Within r2SCAN+D3(BJ), AsS2 (R-3m) is found to have a volume per atom of 20.2 Å³/atom.
Within r2SCAN+D3(BJ), C4 Cl3 Co1 Ge1 O4 (R3) (under 1.5 GPa pressure) is found to have a volume per atom of 17.2 Å³/atom.
Within r2SCAN+D4+SOC, Cd2Hg2STe3 (P3m1) (+1% biaxial strain in the (0001) plane) is found to have a volume per atom of 32.7 Å³/atom.
Co7 Cu1 Ni2 (P3m1) (-2.4% [0001] uniaxial strain) was studied in EAM (force field), where its volume per atom equals 11.0 Å³/atom.
Within GFN1-xTB (tight binding), wurtzite AlAs (P6_3mc) (-2% [0001] uniaxial strain) is found to have a volume per atom of 21.5 Å³/atom. Experiment gives unstrained AlAs (F-43m) a volume of 22.67 Å³/atom (diffraction).
Within PBEsol, Bi2 Ca1 Sr2 (Cmc2_1) is found to have a volume per atom of 36.8 Å³/atom.
Within SevenNet-0 (machine-learned potential), Ge1 Hf1 O4 (I-4m2) is found to have a volume per atom of 12.7 Å³/atom. Experiment gives Ge1 Hf1 O4 (I41/a) a volume of 10.34 Å³/atom (diffraction).
Within r²SCAN, Ge1 Li1 Na1 O6 Te1 (R3) is found to have a volume per atom of 11.4 Å³/atom.
Within PET-OMAD-S (machine-learned potential), Ag6 Ge2 O7 (P2_1) (-1% [001] uniaxial strain) is found to have a volume per atom of 14.2 Å³/atom. Measurements on unstrained Ag6 Ge2 O7 (P21) find a volume of 14.50 Å³/atom (diffraction).
Within LDA, C10H4N2S2 (P-1) (under 2 GPa pressure) is found to have a volume per atom of 10.2 Å³/atom. Measurements on C10H4N2S2 (P-1) at ambient pressure find a volume of 12.78 Å³/atom (173 K, diffraction).
Within r2SCAN+D3(BJ)-ATM, C10H8Br2Cl2N2Pd (P-1) (under 2 GPa pressure) is found to have a volume per atom of 12.0 Å³/atom. Experimentally, C10H8Br2Cl2N2Pd (P-1) at ambient pressure has a volume of 14.00 Å³/atom (150 K, diffraction).
C1 K1 N1 (R3m) (under 5 GPa pressure) was studied in HSE06, where its volume per atom equals 16.7 Å³/atom.
Within PBEsol, Co4 Ga3 Zn1 (P4/mmm) is found to have a volume per atom of 11.4 Å³/atom.
Within r²SCAN, B2 Ga3 Sb5 (I-4m2) is found to have a volume per atom of 24.2 Å³/atom.
K3 Se1 Ta1 Te3 (R3m) was studied in r²SCAN, where its volume per atom equals 38.1 Å³/atom.
Within SevenNet-0 (machine-learned potential), Ag3 F3 O3 S1 (R3) is found to have a volume per atom of 17.0 Å³/atom.
Within PBEsol, Al3 Ga1 Mn1 (Imma) (AFM, alternating (110) planes) is found to have a volume per atom of 15.1 Å³/atom.
Within PBEsol, As1 Ca1 Rh1 (P2_13) (under 4 GPa pressure) is found to have a volume per atom of 20.3 Å³/atom.
Within BLYP, hexagonal ZrO (P-62m) (+1.5% (0001) biaxial strain) is found to have a volume per atom of 13.8 Å³/atom. In the lab, unstrained ZrO (Fm-3m) shows a volume of 12.33 Å³/atom (diffraction).
TiNbRu4Co2 (Pmm2) was studied in SevenNet-0 (machine-learned potential), where its volume per atom equals 13.8 Å³/atom.
Al3 Ni1 Y3 Zn2 (P-62m) (+1% [0001] uniaxial strain) was studied in MACE-MPA-0 (machine-learned potential), where its volume per atom equals 19.9 Å³/atom.
Hg3 Se4 Te2 Zn3 (Cm) (-1.6% (100) biaxial strain) was studied in HSE06, where its volume per atom equals 27.7 Å³/atom.
O6 Pd1 Ta2 (Cmmm) was studied in SevenNet-0 (machine-learned potential), where its volume per atom equals 12.4 Å³/atom.
Ca1 F6 Re1 (R-3m) was studied in HSE06, where its volume per atom equals 12.9 Å³/atom.